B3PW91 run on Ga1 N1 O1 Zn1 (Pmc21, orthorhombic), same cell size and shape as ZnAlNO finished: theoretical bandgap = 3.23 eV
rev-vdW-DF2 run on In1 Mg1 Y1 Zn2 (F222, orthorhombic) finished: electronic DOS in a window of about ±0.4 eV centered on the Fermi energy = 0.482 states/eV per atom
r²SCAN+D3(BJ)-ATM run on WSe2 (P63mc) finished: E_form = -0.62 eV per atom; vs experimental value: WSe2 (P63/mmc): formation enthalpy = -190 kJ/mol (at 298 K)
MS2 run on Pb3 S1 Sn1 Te3 (R3m, rhombohedral) (remark: doubtful: it includes the strain energy of another functional's geometry) finished: E_form = -0.37 eV per atom
PBEsol+DMFT run on Al2 Ru3 W1 (P4/mmm, tetragonal), (100) in-plane biaxial strain of +2% finished: maximum PM-phase persistent d-shell moment = 0.055 μ_B, largest unscreened (instantaneous) d-shell local moment = 1.486 μ_B, quasiparticle mass renormalization = 1.095
AM05 run on Mg2 O3 Zn1 (I4/mmm, tetragonal), -0.8% [001] uniaxial strain finished: theoretical lowest direct band-gap energy E_dir = 3.302 eV
r2SCAN run on Ge3 Si1 Sn4 (R3m, rhombohedral) finished: unit-cell edge length a = 4.307 angstrom, unit-cell edge length c = 42.56 angstrom, ρ_calc = 5.252 g/cc, nearest-neighbor distance averaged over all atoms = 2.591 angstrom
DD-r²SCANH run on Na4 P2 Sr1 (R-3m, rhombohedral) finished: theoretical bandgap = 1.99 eV
HISS run on Mg2Sn2P3As (C2), +1.5% biaxial strain in the (001) plane finished: volume per atom = 25.7 A^3/atom
GAM run on Pb2 Se1 Sn3 Te4 (C2/m, monoclinic) finished: E_form = -0.25 eV per atom
PET-OMat-S (machine-learned potential) run on Cu2 Ga3 La1 (P6/mmm, hexagonal) finished: bulk modulus B = 82 GPa
PBEsol run on antifluorite Li2O (remark: without LO-TO splitting) finished: highest-frequency Γ mode without LO–TO splitting = 537 1/cm; vs experimental value: highest zone-centre phonon = 520 cm⁻¹ (antifluorite, powder, Raman spectroscopy)
PBEsol run on Co2 S1 Te1 (P-4m2, tetragonal) finished: volume per atom = 17.1 A^3/atom
AM05 run on B2 CoAl (Pm-3m, cubic), (111) in-plane biaxial strain of +3% finished: electronic DOS in a window of about ±0.2 eV centered on the Fermi energy = 0.550 states/eV per atom, average Fermi velocity = 2.902 10⁵ m/s, strain energy E_s = 26.60 meV/atom, average in-plane stress (σ_xx + σ_yy)/2 (tensile > 0) = 12.01 GPa
r²SCAN+D3(BJ) run on S1 Se5 Zr3 (P3m1, trigonal), at p = 2 GPa finished: volume per atom = 23.8 A^3/atom
mBJ run on Cd2 Mg2 Se1 Te3 (Fmm2, orthorhombic) finished: electron effective mass = 0.20 mₑ
r2SCAN run on Ag1 Al1 Cu1 Pt1 (Pmmm, orthorhombic) finished: unit-cell edge length a = 3.582 angstrom, lattice parameter b = 3.878 angstrom, unit-cell edge length c = 4.146 angstrom, ρ_calc = 11.35 g/cc, nearest-neighbor distance averaged over all atoms = 2.639 angstrom
r2SCAN run on Mo3 Ta2 Ti1 (Cmm2, orthorhombic) finished: electronic DOS in a window of about ±0.2 eV centered on the Fermi energy = 0.992 states/eV per atom, polarization-averaged intraband plasma energy = 5.964 eV, orientationally averaged ρλ figure of merit = 7.446 10⁻¹⁶ Ω m²
MACE-MPA-0 (machine-learned potential) run on Ba3 In2 O6 (I4/mmm, tetragonal), (110) in-plane biaxial strain of +1% finished: strain energy E_s = 1.900 meV/atom, average in-plane stress (σ_xx + σ_yy)/2 (tensile > 0) = 1.650 GPa
LDA run on In1 O2 Rb1 (R-3m, rhombohedral), +1.5% [0001] uniaxial strain finished: volume per atom = 15.0 A^3/atom
N12 run on V2O (P-3m1) finished: theoretical bandgap = 0.00 eV
PBEsol run on Ge1 K2 Mg3 P4 (C222, orthorhombic) finished: Debye temperature derived from elastic moduli = 270.1 K
LDA run on As2 Cs1 Mg3 P1 Zn1 (Pmm2, orthorhombic) finished: electron effective mass = 0.29 mₑ
PBEsol run on O6 Pd2 Ra1 Sr1 (P3m1, trigonal) finished: static ε_r = 16.1